simple cubic arsenic
functional: PET-OMat-S (machine-learned potential)
longitudinal speed of sound in a polycrystal: 4.445 km/s
transverse speed of sound in a polycrystal: 2.286 km/s
elastic Debye temperature: 279.1 K
experimental value: As (rhombohedral, R-3m): Debye temperature = 282 K

GaAlB2N4 in Cm
functional: PBEsol
longitudinal speed of sound in a polycrystal: 10.46 km/s
transverse speed of sound in a polycrystal: 6.129 km/s
elastic Debye temperature: 1001 K

hawleyite (cadmium monosulfide)
functional: PET-OMAD-S (machine-learned potential)
longitudinal speed of sound in a polycrystal: 4.121 km/s
transverse speed of sound in a polycrystal: 1.855 km/s
elastic Debye temperature: 213.7 K
experimental value: CdS (P63mc): longitudinal speed of sound = 4.5 km/s (single crystal, 300 K, piezoelectrically active mode), Debye temperature = 210 K (300 K); CdS (hexagonal, class 6mm, P63mc): transverse speed of sound = 1800 m/s, or 1.8 km/s (piezoelectrically stiffened shear mode v4D)

rock-salt caesium chloride
functional: PET-OMat-S (machine-learned potential)
longitudinal speed of sound in a polycrystal: 2.582 km/s
transverse speed of sound in a polycrystal: 1.396 km/s
elastic Debye temperature: 131.0 K
experimental value: CsCl (CsCl structure, Pm-3m): transverse speed of sound = 1.585 km/s (polycrystal, derived from elastic constants and density, VRH average); CsCl (CsCl type, Pm-3m): longitudinal speed of sound = 2.809 km/s (298 K, Hill average from single-crystal constants, ultrasonic pulse); CsCl (Pm-3m): Debye temperature = 168 K

fluorite-type scandium(II) hydride
functional: PET-OMat-S (machine-learned potential)
longitudinal speed of sound in a polycrystal: 7.430 km/s
transverse speed of sound in a polycrystal: 4.095 km/s
elastic Debye temperature: 650.5 K

B2 VRu in Pm-3m
functional: PET-OMat-S (machine-learned potential)
longitudinal speed of sound in a polycrystal: 5.850 km/s
transverse speed of sound in a polycrystal: 2.716 km/s
elastic Debye temperature: 381.7 K

half-Heusler TiPdSn in F-43m
functional: PET-MAD-S 1.6 (machine-learned potential)
longitudinal speed of sound in a polycrystal: 4.950 km/s
transverse speed of sound in a polycrystal: 2.597 km/s
elastic Debye temperature: 320.5 K

orthorhombic Ga4PAs3 in Amm2
functional: PBEsol
longitudinal speed of sound in a polycrystal: 5.149 km/s
transverse speed of sound in a polycrystal: 3.005 km/s
elastic Debye temperature: 354.2 K

cubic ZrNi4Pd in F-43m
functional: SevenNet-l3i5 (machine-learned potential)
longitudinal speed of sound in a polycrystal: 5.503 km/s
transverse speed of sound in a polycrystal: 2.739 km/s
elastic Debye temperature: 388.4 K

Heusler TiCo2Sn in Fm-3m
functional: MACE-MPA-0 (machine-learned potential)
longitudinal speed of sound in a polycrystal: 5.241 km/s
transverse speed of sound in a polycrystal: 2.450 km/s
elastic Debye temperature: 341.7 K

HfN in P-6m2
functional: PBEsol
longitudinal speed of sound in a polycrystal: 5.792 km/s
transverse speed of sound in a polycrystal: 3.315 km/s
elastic Debye temperature: 483.8 K
experimental value: HfN (B1, Fm-3m): Debye temperature = 421 K (calorimetric, computed per mole of metal atoms, not per mole of all atoms, low-temperature specific heat)

fluorite zirconium(IV) oxide
functional: MACE-MPA-0 (machine-learned potential)
longitudinal speed of sound in a polycrystal: 7.554 km/s
transverse speed of sound in a polycrystal: 3.707 km/s
elastic Debye temperature: 550.1 K
experimental value: ZrO2 (phase not stated): longitudinal speed of sound = 7020 m/s (ceramic, sample density 5.70 g/cm3), transverse speed of sound = 3660 m/s (ceramic, sample density 5.70 g/cm3)

rock-salt stannous telluride
functional: PBEsol
longitudinal speed of sound in a polycrystal: 3.685 km/s
transverse speed of sound in a polycrystal: 2.185 km/s
elastic Debye temperature: 229.6 K
experimental value: longitudinal speed of sound = 3005 m/s, or 3.005 km/s, transverse speed of sound = 1750 m/s (ultrasonic pulse echo), Debye temperature = 170.5 K (NaCl structure, from elastic constants, from room-temperature elastic constants)

galena (lead monosulfide) in Fm-3m
functional: LDA
longitudinal speed of sound in a polycrystal: 3.742 km/s
transverse speed of sound in a polycrystal: 2.094 km/s
elastic Debye temperature: 237.8 K
experimental value: longitudinal speed of sound = 3.75 km/s (298 K), transverse speed of sound = 1910 m/s (NaCl type), Debye temperature = 229 K (from elastic constants)

cubic elemental rhodium (Rh) in Fm-3m
functional: GFN1-xTB (tight binding)
longitudinal speed of sound in a polycrystal: 5.073 km/s
transverse speed of sound in a polycrystal: 2.688 km/s
elastic Debye temperature: 369.0 K
experimental value: longitudinal speed of sound = 6190 m/s, transverse speed of sound = 3.64 km/s, Debye temperature = 480 K (fcc)

cubic PtCoSi in F-43m
functional: PET-OMat-S (machine-learned potential)
longitudinal speed of sound in a polycrystal: 5.004 km/s
transverse speed of sound in a polycrystal: 2.414 km/s
elastic Debye temperature: 335.6 K

cubic stannous selenide (SnSe) in Fm-3m, in the unit cell of PbSe
functional: PW91
longitudinal speed of sound in a polycrystal: 3.564 km/s
transverse speed of sound in a polycrystal: 2.135 km/s
elastic Debye temperature: 225.2 K
experimental value: unstrained SnSe (Pnma): transverse speed of sound = 1250 m/s (ultrasonic pulse echo); unstrained SnSe (phase not stated): Debye temperature = 210 K (80 K); unstrained SnSe (α, Pnma): longitudinal speed of sound = 2717 m/s

niningerite (magnesium monosulfide)
functional: PET-OMat-S (machine-learned potential)
longitudinal speed of sound in a polycrystal: 7.296 km/s
transverse speed of sound in a polycrystal: 4.422 km/s
elastic Debye temperature: 556.7 K

cubic hafnium(IV) oxide in Fm-3m
functional: SevenNet-0 (machine-learned potential)
longitudinal speed of sound in a polycrystal: 5.958 km/s
transverse speed of sound in a polycrystal: 3.143 km/s
elastic Debye temperature: 472.0 K
experimental value: HfO2 (P21/c): Debye temperature = 484 K (polycrystal, from elastic constants, from sonic-resonance elastic moduli)

L12 Pt3Ge
functional: PET-OMAD-S (machine-learned potential)
longitudinal speed of sound in a polycrystal: 4.175 km/s
transverse speed of sound in a polycrystal: 1.843 km/s
elastic Debye temperature: 251.4 K

wurtzite SiGe in P6_3mc
functional: PBE
longitudinal speed of sound in a polycrystal: 6.251 km/s
transverse speed of sound in a polycrystal: 3.836 km/s
elastic Debye temperature: 449.2 K

cubic Ba2RuTaO6 in Fm-3m
functional: PBEsol
longitudinal speed of sound in a polycrystal: 6.168 km/s
transverse speed of sound in a polycrystal: 3.407 km/s
elastic Debye temperature: 480.4 K

rock-salt GaAs in Fm-3m
functional: PET-MAD-S 1.6 (machine-learned potential)
longitudinal speed of sound in a polycrystal: 4.502 km/s
transverse speed of sound in a polycrystal: 2.365 km/s
elastic Debye temperature: 295.8 K
experimental value: GaAs (F-43m): longitudinal speed of sound = 5.24 km/s, transverse speed of sound = 3.35 km/s (300 K), Debye temperature = 345 K

cubic Sc3GaSi in Pm-3m
functional: PBE+rVV10L
longitudinal speed of sound in a polycrystal: 5.990 km/s
transverse speed of sound in a polycrystal: 3.553 km/s
elastic Debye temperature: 404.5 K

Ca2NiMoO6 in Fm-3m
functional: PET-OMat-S (machine-learned potential)
longitudinal speed of sound in a polycrystal: 7.056 km/s
transverse speed of sound in a polycrystal: 3.768 km/s
elastic Debye temperature: 547.8 K

cubic Ta3WC4 in Pm-3m
functional: MACE-MPA-0 (machine-learned potential)
longitudinal speed of sound in a polycrystal: 6.677 km/s
transverse speed of sound in a polycrystal: 3.624 km/s
elastic Debye temperature: 541.7 K

rock-salt titanium(III) nitride, in the unit cell of GaN
functional: PET-OMAD-S (machine-learned potential)
longitudinal speed of sound in a polycrystal: 9.437 km/s
transverse speed of sound in a polycrystal: 5.467 km/s
elastic Debye temperature: 855.7 K
experimental value: unstrained TiN (Fm-3m): longitudinal speed of sound = 9.4 km/s (Brillouin scattering), transverse speed of sound = 5.72 km/s (Brillouin scattering); unstrained TiN (rock-salt (B1), Fm-3m): Debye temperature = 636 K

face-centered cubic iridium
functional: MACE-MPA-0 (machine-learned potential)
longitudinal speed of sound in a polycrystal: 5.808 km/s
transverse speed of sound in a polycrystal: 3.199 km/s
elastic Debye temperature: 436.9 K
experimental value: longitudinal speed of sound = 5.38 km/s (298 K), transverse speed of sound = 3.145 km/s (298 K, quasi-isotropic), Debye temperature = 425 K (A1)

cubic ZrVCl6 in Fm-3m
functional: SevenNet-0 (machine-learned potential)
remark: not the ground state
longitudinal speed of sound in a polycrystal: 4.606 km/s
transverse speed of sound in a polycrystal: 2.437 km/s
elastic Debye temperature: 256.7 K

wurtzite aluminium nitride
functional: r2SCAN
longitudinal speed of sound in a polycrystal: 10.92 km/s
transverse speed of sound in a polycrystal: 6.375 km/s
elastic Debye temperature: 962.9 K
experimental value: longitudinal speed of sound = 10400 m/s, or 10.4 km/s (single crystal, thickness extensional mode), transverse speed of sound = 6333 m/s (wurtzite), Debye temperature = 1150 K (wurtzite)

cubic Au3Ag in Pm-3m, in the unit cell of Au3Zn
functional: PBEsol
longitudinal speed of sound in a polycrystal: 3.724 km/s
transverse speed of sound in a polycrystal: 1.453 km/s
elastic Debye temperature: 193.6 K

rock-salt AlAs in Fm-3m
functional: MACE-MPA-0 (machine-learned potential)
longitudinal speed of sound in a polycrystal: 5.369 km/s
transverse speed of sound in a polycrystal: 2.877 km/s
elastic Debye temperature: 362.7 K
experimental value: AlAs (F-43m): longitudinal speed of sound = 5.7 km/s (approximate, derived from GaAs/AlAs superlattice line frequencies with elastic model, along growth axis, Raman folded acoustic phonons); AlAs (sphalerite, F-43m): Debye temperature = 417 K